We ran rigid-ion Morse (force field) on Sn₃GeO₈ (space group No. 71) and found that its volume is 11 Å³ per atom. When HfNbN₂ (space group No. 5) is calculated with rSCAN, the density of states within about 0.4 eV of the Fermi level is 0.319 states/eV per atom. When LiCuIBr (space group No. 156) is calculated with optB88-vdW, the shear modulus (Hill average) is 7.88 GPa, the Young's modulus (Hill average) is 21.50 GPa, the elastic constant C11 is 41.54 GPa, the elastic constant C12 is 25.09 GPa and the elastic constant C13 is 17.70 GPa. We ran DFT-PBEsol on Cu₃AuBr₄ (space group No. 139) and found that its computed band gap is 0.0 eV. We ran DFT-PBE on ScGaN₂ (space group No. 166) and found that its volume is 11 Å³ per atom. We ran PET-OMat-S (machine-learned potential) on Al3NPAs (space group P3m1) and found that its volume is 18 Å³ per atom. When Ti₃VO₈ (space group No. 71) (uniaxial strain ε = +0.5% along [010]) is calculated with DFT-PBE, the largest spin moment on one atom is 0.876 μB, the energy relative to the unstrained cell is 0.244 meV/atom and the uniaxial stress, positive in tension is 1.859 GPa. When CePt₂Si₂ (space group No. 129) is calculated with DFT-PBE (remark: doubtful), the density of states within about 0.2 eV of the Fermi level is 1.090 states/eV per atom. We ran r2SCAN+rVV10 on zinc-blende GaAs (space group F-43m) (remark: without LO-TO splitting) and found that its highest zone-center phonon frequency is 269 cm⁻¹. Measurements on it find a highest zone-centre phonon of 269.1 cm⁻¹ (polycrystal, 295 K, micro-Raman). We ran SCAN on Ta₄VN₅ (space group No. 187) (biaxial ε∥ = +1.6%, (0001) plane) and found that its volume is 11 Å³ per atom. We ran DFT-PBE on corundum-type In₂O₃ (biaxial ε∥ = -1%, (101̄0) plane) (remark: doubtful) and found that its hole mass (harmonic mean over directions) is 1.732 m_e. We ran DFT-PBEsol on Ge₃SnO₈ (space group No. 10) and found that its lowest optical phonon at the zone centre (negative if imaginary) is 132.2 cm⁻¹.